Calculations on a nanosheet of δ-GaSe (number of layers: 2) with DFT (LDA) yield a valence band maximum below the vacuum level of 5.65 eV. Experiment gives GaSe (phase not stated) an ionisation energy of 5.4 eV.

With HSE06@PBE, we obtain for the (11-20) surface of ZrSiC₂ (R3m) (slab thickness = 9.9 Å) a valence band maximum below the vacuum level of 3.98 eV.

With hybrid DFT (HSE06), we obtain for the (11-20) surface of Al2NP (R3m) (5.2 Å film) a valence band maximum below the vacuum level of 5.74 eV.

With r2SCAN+D3(BJ), we obtain for a nanosheet of SnSSe (P3m1) (number of layers: 3) (remark: doubtful) a valence band maximum below the vacuum level of 6.24 eV.

Calculations on the (11-20) surface of Ba₂ScTaS₆ (R-3) (slab thickness = 3.5 Å) with WC yield a valence band maximum below the vacuum level of 5.25 eV.

Calculations on the (11-20) surface of ordered Mg₀.₅Cd₀.₅S (R-3m) (slab thickness = 7.6 Å) with HSE06@PBE yield a valence band maximum below the vacuum level of 5.87 eV.

With PBE+D3(BJ), we obtain for a sheet of WMo2S3Se3 (Cm) (1 layer) (remark: doubtful) a valence band maximum below the vacuum level of 5.35 eV.

With PBE+D3(BJ), we obtain for the (11-20) surface of GePbCSn (R3m) (slab thickness = 4.1 Å) a valence band maximum below the vacuum level of 4.66 eV.

Calculations on the (010) surface of InGa2AlP4 (Cm) (7.9 Å film) with PBE0@PBE yield a valence band maximum below the vacuum level of 6.23 eV.

Calculations on the (110) surface of ZnTe (slab thickness = 8.7 Å) with DFT (PBEsol) yield a valence band maximum below the vacuum level of 5.27 eV. As measured, it has an ionisation energy of 5.76 eV ((110) face).

With PBE+D3, we obtain for the (111) surface of Ge (d_slab = 9.8 Å, hydrogen termination) a valence band maximum below the vacuum level of 4.46 eV.

With rSCAN, we obtain for the (11-20) surface of BeZnO₂ (P3m1) (slab thickness = 4.5 Å) a valence band maximum below the vacuum level of 6.52 eV.

Calculations on a sheet of InS (R3m) (4 layers) with PBE+D3(BJ) (remark: doubtful) yield a valence band maximum below the vacuum level of 5.91 eV.

With DFT (PBE), we obtain for the (001) surface of TiSiO4 (P2/c) (4.5 Å film) a valence band maximum below the vacuum level of 5.86 eV.

With DFT (PBEsol), we obtain for the (110) surface of zinc-blende CdS (F-43m) (slab thickness = 8.2 Å) a valence band maximum below the vacuum level of 5.99 eV. Experiment gives CdS (phase not stated) an ionisation energy of 6.7 eV (single crystal, (110) face, 1x1 surface).

With optB86b-vdW, we obtain for a sheet of BiSbTe3 (P21/m) (1 layer) a valence band maximum below the vacuum level of 5.26 eV.

Calculations on v(Te) (q = 0) (site 1 of 6) in a sheet of Bi₃SbTe₆ (20 atoms per supercell) with DFT (PBEsol) yield a valence band maximum below the vacuum level of 4.88 eV.

With PBE+D3(BJ), we obtain for a nanosheet of matlockite-type BiOCl (number of layers: 2) a valence band maximum below the vacuum level of 7.47 eV.

Calculations on the (10-10) surface of InN (slab thickness = 6.1 Å) with DFT (PBEsol) yield a valence band maximum below the vacuum level of 5.24 eV.

Calculations on the (11-20) surface of ordered Mg₀.₅Zn₀.₅Se (P3m1) (slab thickness = 6.1 Å) with HSE06@PBE yield a valence band maximum below the vacuum level of 6.61 eV.

Calculations on a nanosheet of ordered Sb₂S₁.₅Te₁.₅ with DFT (PBE) (remark: doubtful) yield a valence band maximum below the vacuum level of 5.92 eV.

With DFT (PBEsol), we obtain for the (100) surface of CdBe4Se5 (I-4m2) (7.4 Å film) a valence band maximum below the vacuum level of 5.19 eV.

Calculations on the (100) surface of ZnSnO3 (C2/m) (12.6 Å film) with optB86b-vdW+U yield a valence band maximum below the vacuum level of 6.41 eV.

Calculations on the (001) surface of InBeN (Cmce) (5.0 Å film) with DFT (PBEsol) yield a valence band maximum below the vacuum level of 4.31 eV.

With revPBE+D3, we obtain for the (110) surface of CdTe (slab thickness = 9.2 Å) a valence band maximum below the vacuum level of 5.17 eV. In the lab, the (110) surface of CdTe (F-43m) shows an ionisation energy of 5.78 eV ((110) face, photothreshold).

Calculations on the (10-10) surface of ZnO (slab thickness = 5.6 Å) with DFT (PBEsol) yield a valence band maximum below the vacuum level of 5.90 eV. As measured, it has an ionisation energy of 7.82 eV ((10-10) face).

Calculations on a sheet of W4SeS7 (R3m) (2 layers) with rev-vdW-DF2 (remark: doubtful) yield a valence band maximum below the vacuum level of 5.31 eV.

Calculations on a nanosheet of Hf₂ZrSSe₅ (Cm) (number of layers: 1) with HSE06@PBE yield a valence band maximum below the vacuum level of 6.11 eV.

Calculations on the (001) surface of MgO (Fm-3m) (4.3 Å film) with hybrid DFT (HSE06) yield a valence band maximum below the vacuum level of 6.37 eV. When MgO (Fm-3m) is measured, the ionisation energy is 6.7 eV (MIES).

With DFT (PBEsol), we obtain for the (100) surface of ordered In₀.₅Ga₀.₅As (Pmn2₁) (slab thickness = 12.4 Å) a valence band maximum below the vacuum level of 5.00 eV.

With rSCAN, we obtain for a nanosheet of Sn₃S₅Se (R3) (number of layers: 3) (remark: doubtful) a valence band maximum below the vacuum level of 7.02 eV.

Calculations on the (001) surface of rock-salt KI (slab thickness = 7.0 Å) with DFT (LDA) yield a valence band maximum below the vacuum level of 5.97 eV. As measured, KI (Fm-3m) has an ionisation energy of 7.19 eV (photoelectric threshold).